Simulation summary

DFT (PBEsol) predicts that monoclinic Y4PTeSe2 in P2/m, #10 has a ΔEf of -1.73 eV atom⁻¹.

PET-OMat-S (machine-learned potential) predicts that chalcopyrite CuTlSe2 has a ΔEf of -0.23 eV atom⁻¹. Experimentally, CuTlSe2 (I-42d) has a formation enthalpy of -97.22 kJ/mol (298 K, EMF with liquid electrolyte).

SOGGA predicts that tetragonal FeCo2Pt2Pd3 intermetallic in I4mm, #107 (1:1 superlattice) has a ΔEf of -0.03 eV atom⁻¹.

PET-OMat-S (machine-learned potential) gives ZrScCu2Si2 in Pmn21 (2 + 2 superlattice) a ΔEf of -0.66 eV atom⁻¹.